Calculated properties

Within r²SCAN, EuNi2Ga (P6_3/mmc, hexagonal) is found to have a C13 of 27.06 GPa, a C33 of 98.08 GPa, a C44 of 17.95 GPa, a highest spin magnetic moment among all atomic sites of 6.774 μ_B, a ν_H of 0.299 and a polycrystalline P-wave velocity of 3.907 km/s.
Cs2Rb2HgSb2 (R-3m, rhombohedral) was studied in r²SCAN, where its C13 equals 6.38 GPa, its C33 equals 28.87 GPa, its C44 equals 1.98 GPa, its ν_H equals 0.339, its polycrystalline P-wave velocity equals 2.066 km/s and its aggregate shear-wave velocity V_S equals 1.019 km/s.
Y2NiZn (P4/mmm, tetragonal) was studied in HSE, where its C13 equals 49.18 GPa, its C33 equals 110.4 GPa, its C44 equals 28.29 GPa, its ν_H equals 0.303, its polycrystalline P-wave velocity equals 4.412 km/s and its aggregate shear-wave velocity V_S equals 2.345 km/s.
LaSH (P-6m2, hexagonal) was studied in DFT-LDA, where its C13 equals 41.23 GPa, its C33 equals 175.2 GPa, its C44 equals 50.93 GPa, its ν_H equals 0.244, its polycrystalline P-wave velocity equals 5.519 km/s and its aggregate shear-wave velocity V_S equals 3.212 km/s.
Within GGA-PBEsol, Cu2Cr3TaS8 (R-3m, rhombohedral) (remark: not the ground state) is found to have a C13 of 62.68 GPa, a C33 of 123.5 GPa, a C44 of 37.95 GPa, a highest spin magnetic moment among all atomic sites of 2.580 μ_B, a ν_H of 0.315 and a polycrystalline P-wave velocity of 5.368 km/s.
LaRuCrSi2 (I-4m2, tetragonal) was studied in GGA-PBEsol, where its C13 equals 94.57 GPa, its C33 equals 174.9 GPa, its C44 equals 76.71 GPa, its highest spin magnetic moment among all atomic sites equals 2.122 μ_B, its ν_H equals 0.281 and its polycrystalline P-wave velocity equals 5.638 km/s.
Within r²SCAN, Al2SnTe (I-42d, tetragonal) is found to have a C13 of 33.79 GPa, a C33 of 72.73 GPa, a C44 of 33.13 GPa, a ν_H of 0.262, a polycrystalline P-wave velocity of 4.465 km/s and an aggregate shear-wave velocity V_S of 2.535 km/s.
ditantalum silicide (Ta2Si) (I4/mmm, tetragonal) was studied in SOGGA, where its C13 equals 132.5 GPa, its C33 equals 429.3 GPa, its C44 equals 88.77 GPa, its ν_H equals 0.294, its polycrystalline P-wave velocity equals 5.103 km/s and its aggregate shear-wave velocity V_S equals 2.755 km/s.
Within r²SCAN, Cd4HgSTe4 (R3m) is found to have a C13 of 29.08 GPa, a C33 of 71.25 GPa, a C44 of 12.31 GPa, a ν_H of 0.350, a polycrystalline P-wave velocity of 3.215 km/s and an aggregate shear-wave velocity V_S of 1.545 km/s.
BaNiCu2 (R-3m, rhombohedral) was studied in HSE, where its C13 equals 16.34 GPa, its C33 equals 93.16 GPa, its C44 equals 7.36 GPa and its ν_H equals 0.339.
YMgAsO (P4/nmm, tetragonal) was studied in r²SCAN, where its C13 equals 40.47 GPa, its C33 equals 116.3 GPa, its C44 equals 14.33 GPa, its ν_H equals 0.311, its polycrystalline P-wave velocity equals 5.080 km/s and its aggregate shear-wave velocity V_S equals 2.658 km/s.
Within GGA-PBEsol, BaNbAs2 (R-3m, rhombohedral) is found to have a C13 of 63.07 GPa, a C33 of 148.3 GPa, a C44 of 70.29 GPa, a ν_H of 0.271, a polycrystalline P-wave velocity of 4.524 km/s and an aggregate shear-wave velocity V_S of 2.535 km/s.
tetragonal diplatinum silicide was studied in r²SCAN, where its C13 equals 186.6 GPa, its C33 equals 262.2 GPa, its C44 equals 62.75 GPa, its ν_H equals 0.360, its polycrystalline P-wave velocity equals 4.636 km/s and its aggregate shear-wave velocity V_S equals 2.165 km/s.
Fe5Mn3 (I4/mmm) was studied in r²SCAN, where its C13 equals 118.4 GPa, its C33 equals 211.6 GPa, its C44 equals 133.9 GPa, its highest spin magnetic moment among all atomic sites equals 3.183 μ_B, its ν_H equals 0.256 and its polycrystalline P-wave velocity equals 5.894 km/s.
Pt2NiSn (P4/mmm, tetragonal) was studied in GAM, where its C13 equals 130.4 GPa, its C33 equals 243.4 GPa, its C44 equals 112.0 GPa, its ν_H equals 0.275, its polycrystalline P-wave velocity equals 4.345 km/s and its aggregate shear-wave velocity V_S equals 2.421 km/s.
Zr4FeIr3 (I4/mmm) was studied in GGA-PBEsol, where its C13 equals 175.4 GPa, its C33 equals 206.8 GPa, its C44 equals 57.92 GPa, its highest spin magnetic moment among all atomic sites equals 1.690 μ_B, its ν_H equals 0.397 and its polycrystalline P-wave velocity equals 4.511 km/s.
WMo2Ni (P4/mmm) was studied in GGA-PBEsol, where its C13 equals 251.5 GPa, its C33 equals 323.7 GPa, its C44 equals 154.0 GPa, its ν_H equals 0.358, its polycrystalline P-wave velocity equals 5.526 km/s and its aggregate shear-wave velocity V_S equals 2.599 km/s.
CClN (R3m, rhombohedral) was studied in r2SCAN+D3(BJ), where its C13 equals 0.69 GPa, its C33 equals 65.12 GPa, its C44 equals 2.24 GPa and its ν_H equals 0.280.
Within GGA-PBEsol, Rb2GeSe2O8 (R-3m, rhombohedral) is found to have a C13 of 25.70 GPa, a C33 of 81.72 GPa, a C44 of 18.17 GPa, a ν_H of 0.289, a polycrystalline P-wave velocity of 4.074 km/s and an aggregate shear-wave velocity V_S of 2.221 km/s.
Li4TiS4 (I-42m, tetragonal) was studied in GGA-PBEsol, where its C13 equals 18.00 GPa, its C33 equals 31.76 GPa, its C44 equals 10.96 GPa, its ν_H equals 0.287, its polycrystalline P-wave velocity equals 4.905 km/s and its aggregate shear-wave velocity V_S equals 2.682 km/s.
Within GGA-PBEsol, Ca4PS2Cl (I4/mmm, tetragonal) is found to have a C13 of 20.12 GPa, a C33 of 99.77 GPa, a C44 of 28.29 GPa, a ν_H of 0.223, a polycrystalline P-wave velocity of 6.217 km/s and an aggregate shear-wave velocity V_S of 3.713 km/s.
Within HSE12s, CrRh2 (I4/mmm, tetragonal) is found to have a C13 of 164.8 GPa, a C33 of 463.1 GPa, a C44 of 153.8 GPa, a ν_H of 0.280, a polycrystalline P-wave velocity of 6.485 km/s and an aggregate shear-wave velocity V_S of 3.585 km/s.
Within r²SCAN, Ti3Co5 (P4/mmm, tetragonal) is found to have a C13 of 107.8 GPa, a C33 of 271.4 GPa, a C44 of 97.71 GPa, a highest spin magnetic moment among all atomic sites of 1.670 μ_B, a ν_H of 0.262 and a polycrystalline P-wave velocity of 6.381 km/s.
Within SOGGA, Fe2NiZnP (P4/mmm, tetragonal) (remark: not the ground state) is found to have a C13 of 30.97 GPa, a C33 of 355.4 GPa, a C44 of 3.16 GPa, a highest spin magnetic moment among all atomic sites of 1.956 μ_B and a ν_H of 0.384.
HfCo4Ge3 (I4/mmm, tetragonal) was studied in r²SCAN (remark: doubtful: it relaxed to a cell whose proportions differ from the given one's by over 8%), where its C13 equals 143.9 GPa, its C33 equals 246.3 GPa, its C44 equals 5.18 GPa, its highest spin magnetic moment among all atomic sites equals 1.090 μ_B, its ν_H equals 0.436 and its polycrystalline P-wave velocity equals 4.539 km/s.
Within r²SCAN, Mo2FeGaN (P4/mmm, tetragonal) is found to have a C13 of 135.7 GPa, a C33 of 358.3 GPa, a C44 of 104.5 GPa, a highest spin magnetic moment among all atomic sites of 2.016 μ_B, a ν_H of 0.287 and a polycrystalline P-wave velocity of 6.641 km/s.
Within r²SCAN, MnRu5Ga4 (P4/mmm, tetragonal) is found to have a C13 of 163.8 GPa, a C33 of 338.2 GPa, a C44 of 130.0 GPa, a highest spin magnetic moment among all atomic sites of 3.274 μ_B, a ν_H of 0.284 and a polycrystalline P-wave velocity of 5.967 km/s.
Within GGA-PBEsol, CsMg2Cd2As3 (P-4m2, tetragonal) is found to have a C13 of 14.31 GPa, a C33 of 40.31 GPa, a C44 of 13.06 GPa, a ν_H of 0.242, a polycrystalline P-wave velocity of 3.331 km/s and an aggregate shear-wave velocity V_S of 1.943 km/s.
NpRu2Si2 (I4/mmm, tetragonal) was studied in GGA-PBEsol, where its C13 equals 119.3 GPa, its C33 equals 271.1 GPa, its C44 equals 63.02 GPa, its highest spin magnetic moment among all atomic sites equals 3.363 μ_B and its ν_H equals 0.353. Measurements on NpRu2Si2 (I4/mmm) find an ordered moment of 1.5 μB (for Np).
HfSSe (P6_3mc, hexagonal) was studied in rev-vdW-DF2, where its C13 equals 8.82 GPa, its C33 equals 37.69 GPa, its C44 equals 7.59 GPa and its ν_H equals 0.243.
Within HSE12s, TaPd (P4/mmm, tetragonal) is found to have a C13 of 151.6 GPa, a C33 of 365.4 GPa, a C44 of 118.6 GPa, a ν_H of 0.351, a polycrystalline P-wave velocity of 4.637 km/s and an aggregate shear-wave velocity V_S of 2.222 km/s.
Pt2PdCo3 (P3m1) was studied in r²SCAN, where its C13 equals 134.8 GPa, its C33 equals 347.3 GPa, its C44 equals 57.59 GPa, its highest spin magnetic moment among all atomic sites equals 2.166 μ_B, its ν_H equals 0.326 and its polycrystalline P-wave velocity equals 4.819 km/s.